Neutral antisite Ge on the Mg sublattice in antifluorite Mg2Ge (24-atom simulation cell) was studied in GGA-PBEsol, where its calculated gap between filled and empty levels equals 0.000 eV.

In the lab, CsBrF6 (R-3) shows a volume of 17.48 Å³/atom (diffraction). CsBrF6 (space group R-3, No. 148) was studied in SevenNet-0 (machine-learned potential), where its volume equals 18.8 Å³/atom.

Within BEEF-vdW, a neutral Te vacancy (site 1 of 2) in Y4SnPTe2 (space group P2/m) (32-atom cell, from the pure elements) (remark: doubtful: it includes the strain energy of another functional's geometry) is found to have a formation energy of 3.87 eV.

Within GGA-PBEsol, a neutral O vacancy (site 2 of 3) in a sheet of CuGeO3 (30-atom cell, from the pure elements) (remark: not the ground state; doubtful) is found to have a formation energy of 2.73 eV.

Within HISS, Hf3CoGe2 (space group Pnma, No. 62) is found to have a calculated band gap of 0.00 eV.

Within optB86b-vdW+SOC, the UCuSb2 (100) surface (space group P4/nmm, No. 129) (film 8.6 angstroms in thickness) (remark: doubtful: it includes the strain energy of another functional's geometry) is found to have a surface energy of 1.19 J/m2.

A neutral S vacancy (site 1 of 4) in W3VS4Se4 (space group P3m1, No. 156) (36-atom simulation cell) was studied in HSE12, where its net spin moment of the cell equals 3.123 μB and its largest spin moment on one atom equals 1.194 μB.

the WCoNi2Si5 (11-20) surface (space group P3m1, No. 156) (film 7.5 angstroms in thickness) was studied in EV93, where its work function equals 4.35 eV.

Hf2NbVN4 (space group Cm, No. 8) was studied in HSE06 hybrid DFT (remark: doubtful: it includes the strain energy of another functional's geometry), where its formation energy equals -1.46 eV/atom.

Within SG4, Al incorporated on the In sublattice in Mg2NbRh4In (space group P4/mmm, No. 123) (1 out of 4) is found to have a density of states within about 0.4 eV of the Fermi level of 0.329 states/eV per atom.

CoCu3Ni (space group Cm, No. 8) was studied in HSE12s (remark: doubtful: it relaxed to a cell whose proportions differ from the given one's by over 8%), where its density of states within about 0.4 eV of the Fermi level equals 0.262 states/eV per atom, its spin polarisation near the Fermi level equals -11.57 %, its largest spin moment on one atom equals 2.054 μB and its energy of mixing from Co4Ni and Cu4Ni in the I4/m structure equals -130.4 meV/atom.

Experiment gives NiWO4 (P2/c) a = 4.599, c = 4.907 Å (monoclinic wolframite, diffraction, on the paper's own axes). Within HSE06 hybrid DFT, monoclinic NiWO4 (remark: not the ground state) is found to have a lattice constant a of 4.614 Å, a lattice constant b of 5.675 Å, a lattice constant c of 4.903 Å, a density of 7.930 g/cm³, a mean distance to the nearest neighbour of 1.868 Å and a β of the conventional cell of 89.99 °.

BaSnNb2O8 (space group C2/m, No. 12) was studied in GGA-PBEsol, where its calculated band gap equals 4.09 eV.

Within GGA-PBEsol, Sb incorporated on the Cd sublattice (site 2 of 2) in MgCd2Hg2Te5 (space group Cm, No. 8) (1 out of 6) (remark: doubtful) is found to have a net spin moment of the cell of 0.111 μB and a largest spin moment on one atom of 0.035 μB.

Co2Pt (space group I4/mmm) was studied in r2SCAN meta-GGA, where its magnetic moment equals 1.40 μB/atom.

CuGa3As2Te2 (space group P-4m2) was studied in GGA-PBEsol, where its volume equals 24.7 Å³/atom.

Within r2SCAN+SOC, Zn incorporated on the Al sublattice in AuAl (space group Pnma, No. 62) (6.25% Zn-doped) is found to have a density of states within about 0.4 eV of the Fermi level of 0.227 states/eV per atom.

Se incorporated on the Te sublattice (site 1 of 3) in W3MoS5Te3 (space group P3m1, No. 156) (1 out of 9) was studied in optB88-vdW (remark: doubtful: it includes the strain energy of another functional's geometry), where its substitution energy equals -1.06 eV.

Within r2SCAN meta-GGA, Ge incorporated on the P sublattice (site 3 of 3) in In6N2P3Sb (space group Pm, No. 6) (1 out of 6) is found to have a density of states within about 0.4 eV of the Fermi level of 0.143 states/eV per atom.

Within r2SCAN meta-GGA, Sc2Rh5B2Ge (space group P4/mbm, No. 127) is found to have a lattice constant a of 9.140 Å and a lattice constant c of 3.146 Å.

Within HSE06 hybrid DFT, the Pt5Zn4Ga (110) surface (space group P4/mmm, No. 123) (film 8.0 angstroms in thickness) (remark: doubtful) is found to have a density of states within about 0.2 eV of the Fermi level of 0.298 states/eV per atom.

Within r2SCAN meta-GGA, the TaNi6Cu5 (001) surface (space group P2/m, No. 10) (film 12.2 angstroms in thickness) is found to have a density of states within about 0.2 eV of the Fermi level of 0.582 states/eV per atom.

Within BEEF-vdW, Al incorporated on the Zn sublattice (next to 12 Zn) in PdZn7 (space group Fm-3m, No. 225) (1 out of 28) is found to have a density of states within about 0.4 eV of the Fermi level of 0.290 states/eV per atom.

Within GGA-PBEsol, a neutral Ba vacancy in BaPt2Al2 (space group P4/nmm) (30-atom cell) is found to have a density of states within about 0.4 eV of the Fermi level of 0.532 states/eV per atom.